First-principles data

Task: estimate the PET-OMat-S (machine-learned potential) result for intermetallic LaYBi2 (space group R-3m).
Answer: G_Hill 23.62 GPa, VRH Young's modulus 60.96 GPa, C11 79.46 GPa, C12 28.15 GPa, C13 38.98 GPa and C33 65.73 GPa

Q: What does SevenNet-0 (machine-learned potential) give for Ti2CoNi2Si4 (titanium cobalt nickel silicide) (space group P3m1)?
A: The G_Hill is 15.02 GPa, the VRH Young's modulus is 43.62 GPa, the C11 is 211.0 GPa, the C12 is 128.1 GPa, the C13 is 119.7 GPa and the C33 is 203.3 GPa.

Task: estimate the MACE-MPA-0 (machine-learned potential) result for intermetallic Ti3NbAl12 (space group Im-3m).
Answer: G_Hill 61.40 GPa, VRH Young's modulus 157.0 GPa, highest Gamma-point phonon wavenumber of the calculated cell 363.3 cm⁻¹, E_mix (ref. TiAl3 and NbAl3, both Pm-3m) -7.213 meV/atom, ν (Hill average) 0.279 and polycrystalline longitudinal sound velocity 7.325 km s⁻¹

Q: What does PET-OMat-S (machine-learned potential) give for Fe5Ir7 (space group Cmmm) (remark: not the ground state)?
A: The G_Hill is 177.5 GPa, the VRH Young's modulus is 418.1 GPa, the ν (Hill average) is 0.178, the polycrystalline longitudinal sound velocity is 5.094 km s⁻¹, the polycrystalline transverse sound velocity is 3.189 km s⁻¹ and the Debye temperature from elastic wave velocities is 446.1 K.

Task: estimate the CHGNet 0.3.0+D3(BJ) (machine-learned potential) result for Lu2NbVO8 (lutetium niobium vanadium oxide) (space group C2).
Answer: G_Hill 41.40 GPa, VRH Young's modulus 113.8 GPa, highest Gamma-point phonon wavenumber of the calculated cell 790.1 cm⁻¹, E_mix (ref. LuNbO4 and LuVO4, both C2/c) -1.592 meV/atom, ν (Hill average) 0.374 and polycrystalline longitudinal sound velocity 5.277 km s⁻¹

Q: What does PET-OMat-S (machine-learned potential) give for cubic BaSnO3 (space group Pm-3m)?
A: The G_Hill is 87.35 GPa, the VRH Young's modulus is 215.1 GPa, the ν (Hill average) is 0.231, the polycrystalline longitudinal sound velocity is 6.032 km s⁻¹, the polycrystalline transverse sound velocity is 3.566 km s⁻¹ and the Debye temperature from elastic wave velocities is 480.1 K.
Experimentally, it has a shear modulus of 99.9 GPa (polycrystal, 95% dense, ultrasonic pulse-echo), a Young's modulus of 244 GPa (ceramic, 298 K, 95% dense), a Poisson's ratio of 0.22 (cubic, ceramic, 298 K, about 95% dense, derived from measured E and G), a longitudinal speed of sound of 6.373 km/s (polycrystal, 95% dense, ultrasonic pulse-echo), a transverse speed of sound of 3.81 km/s (at 95% of the theoretical density, at room temperature, by ultrasonic pulse-echo, on a sintered polycrystal) and a Debye temperature of 497 K (cubic, single crystal, calorimetric, undoped, flux-grown, specific heat).

Task: estimate the SevenNet-l3i5 (machine-learned potential) result for SrYAgSe3 (space group P21/m).
Answer: G_Hill 21.40 GPa, VRH Young's modulus 55.46 GPa, ν (Hill average) 0.296, polycrystalline longitudinal sound velocity 3.702 km s⁻¹, polycrystalline transverse sound velocity 1.994 km s⁻¹ and Debye temperature from elastic wave velocities 221.4 K

Q: What does SevenNet-l3i5 (machine-learned potential) give for LaFeCoB2 (space group I-4m2)?
A: The G_Hill is 42.95 GPa, the VRH Young's modulus is 113.0 GPa, the ν (Hill average) is 0.316, the polycrystalline longitudinal sound velocity is 4.887 km s⁻¹, the polycrystalline transverse sound velocity is 2.535 km s⁻¹ and the Debye temperature from elastic wave velocities is 353.2 K.

Task: estimate the PET-MAD-S 1.6 (machine-learned potential) result for ordered Sr0.5Ca0.5MgHg2Al2 (space group C2/m).
Answer: G_Hill 24.83 GPa, VRH Young's modulus 65.08 GPa, highest Gamma-point phonon wavenumber of the calculated cell 296.7 cm⁻¹, E_mix (ref. CaMgHg2Al2 and SrMgHg2Al2, both P-3m1) 6.035 meV/atom, ν (Hill average) 0.310 and polycrystalline longitudinal sound velocity 3.663 km s⁻¹

Q: What does SevenNet-0 (machine-learned potential) give for intermetallic Sc4Pd4SnPb (space group P4/m)?
A: The G_Hill is 22.06 GPa, the VRH Young's modulus is 61.65 GPa, the highest Gamma-point phonon wavenumber of the calculated cell is 205.0 cm⁻¹, the E_mix (ref. Sc2Pd2Sn and Sc2Pd2Pb, both P4/mbm) is -0.934 meV/atom, the ν (Hill average) is 0.398 and the polycrystalline longitudinal sound velocity is 4.071 km s⁻¹.

Task: estimate the SevenNet-l3i5 (machine-learned potential) result for Hf6GaBi2 (space group P-62m) (remark: doubtful: it relaxed to a cell whose proportions differ from the given one's by over 8%).
Answer: G_Hill 30.01 GPa, VRH Young's modulus 81.53 GPa, C11 143.3 GPa, C12 85.33 GPa, C13 84.32 GPa and C33 95.85 GPa

Task: estimate the SevenNet-0 (machine-learned potential) result for BaCuCrTeS2 (space group P21/m).
Answer: G_Hill 18.20 GPa, VRH Young's modulus 48.47 GPa, highest Gamma-point phonon wavenumber of the calculated cell 263.4 cm⁻¹, E_mix (ref. BaCuCrTe3 and BaCuCrS3, both P21/m) 40.71 meV/atom, ν (Hill average) 0.331 and polycrystalline longitudinal sound velocity 3.749 km s⁻¹

Task: estimate the rigid-ion Morse (force field) result for CaZrSiGeO7 (space group P1).
Answer: G_Hill 66.08 GPa, VRH Young's modulus 173.6 GPa, highest Gamma-point phonon wavenumber of the calculated cell 971.1 cm⁻¹, ν (Hill average) 0.314, polycrystalline longitudinal sound velocity 7.845 km s⁻¹ and polycrystalline transverse sound velocity 4.087 km s⁻¹

Task: estimate the PET-OMat-S (machine-learned potential) result for intermetallic RhCo5Ni (space group R3m).
Answer: G_Hill 103.7 GPa, VRH Young's modulus 251.7 GPa, C11 323.1 GPa, C12 81.06 GPa, C13 45.21 GPa and C33 331.0 GPa

Q: What does MACE-MPA-0 (machine-learned potential) give for RbKNaReO4 (space group I-4)?
A: The G_Hill is 16.96 GPa, the VRH Young's modulus is 43.73 GPa, the C11 is 76.25 GPa, the C12 is 15.68 GPa, the C13 is 22.41 GPa and the C33 is 44.21 GPa.

Task: estimate the DFT (r2SCAN) result for Ga13CN (space group R3m).
Answer: G_Hill 44.87 GPa, VRH Young's modulus 112.7 GPa, ν (Hill average) 0.255, polycrystalline longitudinal sound velocity 5.035 km s⁻¹, polycrystalline transverse sound velocity 2.886 km s⁻¹ and Debye temperature from elastic wave velocities 356.7 K

Q: What does PET-OMAD-S (machine-learned potential) give for Hf3Zr3GaSb2 (hafnium zirconium gallium antimonide) (space group P-62m)?
A: The G_Hill is 53.25 GPa, the VRH Young's modulus is 137.6 GPa, the C11 is 188.6 GPa, the C12 is 76.86 GPa, the C13 is 84.18 GPa and the C33 is 134.4 GPa.

Q: What does PET-OMat-S (machine-learned potential) give for MgZnPt6 (space group Fm-3m)?
A: The G_Hill is 64.40 GPa, the VRH Young's modulus is 173.4 GPa, the highest Gamma-point phonon wavenumber of the calculated cell is 277.5 cm⁻¹, the E_mix (ref. MgPt3 and ZnPt3, both Pm-3m) is 1.608 meV/atom, the ν (Hill average) is 0.346 and the polycrystalline longitudinal sound velocity is 4.006 km s⁻¹.

Q: What does DFT-PBEsol give for SrPtTe (strontium platinum telluride) (space group Cmcm)?
A: The G_Hill is 27.94 GPa, the VRH Young's modulus is 73.69 GPa, the ν (Hill average) is 0.319, the polycrystalline longitudinal sound velocity is 3.450 km s⁻¹, the polycrystalline transverse sound velocity is 1.779 km s⁻¹ and the Debye temperature from elastic wave velocities is 200.9 K.

Q: What does EAM (force field) give for Pt8Au (space group Immm)?
A: The G_Hill is 52.61 GPa, the VRH Young's modulus is 148.0 GPa, the ν (Hill average) is 0.407, the polycrystalline longitudinal sound velocity is 3.971 km s⁻¹, the polycrystalline transverse sound velocity is 1.574 km s⁻¹ and the Debye temperature from elastic wave velocities is 214.0 K.

Q: What does PET-MAD-S 1.6 (machine-learned potential) give for Mg3La3Cu3As2P4 (space group Cm)?
A: The G_Hill is 41.78 GPa, the VRH Young's modulus is 104.6 GPa, the highest Gamma-point phonon wavenumber of the calculated cell is 353.0 cm⁻¹, the E_mix (ref. MgLaCuP2 and MgLaCuAs2, both P3m1) is 0.627 meV/atom, the ν (Hill average) is 0.251 and the polycrystalline longitudinal sound velocity is 5.026 km s⁻¹.

Task: estimate the EAM (force field) result for intermetallic FeCu4Pd4 (space group I4/mmm).
Answer: G_Hill 40.49 GPa, VRH Young's modulus 111.3 GPa, C11 226.3 GPa, C12 84.04 GPa, C13 133.0 GPa and C33 177.8 GPa

Task: estimate the DFT-PBEsol result for ordered SnS0.2Se0.8 (space group I4/mmm).
Answer: G_Hill 30.30 GPa, VRH Young's modulus 77.23 GPa, C11 95.75 GPa, C12 63.28 GPa, C13 12.18 GPa and C33 146.5 GPa

Q: What does PET-OMat-S (machine-learned potential) give for ordered NbW1.5Mo0.5C3 (space group Pmm2)?
A: The G_Hill is 211.3 GPa, the VRH Young's modulus is 523.6 GPa and the ν (Hill average) is 0.239.

Q: What does MACE-MPA-0 (machine-learned potential) give for ordered Na0.75Li0.25S (space group C222)?
A: The G_Hill is 8.72 GPa, the VRH Young's modulus is 23.70 GPa, the highest Gamma-point phonon wavenumber of the calculated cell is 479.7 cm⁻¹, the E_mix (ref. LiS and NaS, both I4/mmm) is 14.23 meV/atom, the ν (Hill average) is 0.358 and the polycrystalline longitudinal sound velocity is 4.979 km s⁻¹.

Task: estimate the SevenNet-0 (machine-learned potential) result for Sc2CoSiGe (space group C2/m).
Answer: G_Hill 36.84 GPa, VRH Young's modulus 99.39 GPa, highest Gamma-point phonon wavenumber of the calculated cell 366.2 cm⁻¹, ν (Hill average) 0.349, polycrystalline longitudinal sound velocity 5.639 km s⁻¹ and polycrystalline transverse sound velocity 2.715 km s⁻¹

Task: estimate the MACE-MPA-0 (machine-learned potential) result for Sn3PtTe8 (space group P-3m1).
Answer: G_Hill 7.79 GPa, VRH Young's modulus 21.99 GPa, C11 66.55 GPa, C12 33.05 GPa, C13 35.12 GPa and C33 41.23 GPa

Q: What does BEEF-vdW give for Ti3Fe5RuGe3 (titanium iron ruthenium germanide) (space group Imm2)?
A: The G_Hill is 124.0 GPa, the VRH Young's modulus is 310.9 GPa, the highest Gamma-point phonon wavenumber of the calculated cell is 312.9 cm⁻¹, the ν (Hill average) is 0.253, the polycrystalline longitudinal sound velocity is 6.762 km s⁻¹ and the polycrystalline transverse sound velocity is 3.888 km s⁻¹.

Q: What does PET-MAD-S 1.6 (machine-learned potential) give for TaB2 (tantalum diboride) (space group I41/amd)?
A: The G_Hill is 197.6 GPa, the VRH Young's modulus is 468.6 GPa, the C11 is 471.1 GPa, the C12 is 130.2 GPa, the C13 is 123.6 GPa and the C33 is 542.1 GPa.
When TaB2 (P6/mmm) is measured, the shear modulus is 228 GPa (powder) and the Young's modulus is 550 GPa.

Q: What does DFT (LDA) give for Na2AgI2Cl (space group Immm)?
A: The G_Hill is 11.18 GPa, the VRH Young's modulus is 29.67 GPa, the ν (Hill average) is 0.328, the polycrystalline longitudinal sound velocity is 3.057 km s⁻¹, the polycrystalline transverse sound velocity is 1.548 km s⁻¹ and the Debye temperature from elastic wave velocities is 173.7 K.

Q: What does PET-MAD-S 1.6 (machine-learned potential) give for ScAl2In3N6 (scandium aluminum indium nitride) (space group P31m)?
A: The G_Hill is 71.50 GPa, the VRH Young's modulus is 187.1 GPa, the highest Gamma-point phonon wavenumber of the calculated cell is 695.4 cm⁻¹, the E_mix (ref. AlInN2 and ScInN2, both P3m1) is -5.872 meV/atom, the ν (Hill average) is 0.308 and the polycrystalline longitudinal sound velocity is 6.911 km s⁻¹.

Q: What does rev-vdW-DF2 give for Al4Se3SCl4 (space group P3m1)?
A: The G_Hill is 13.60 GPa, the VRH Young's modulus is 34.45 GPa, the C11 is 75.84 GPa, the C12 is 22.48 GPa, the C13 is 6.08 GPa and the C33 is 29.88 GPa.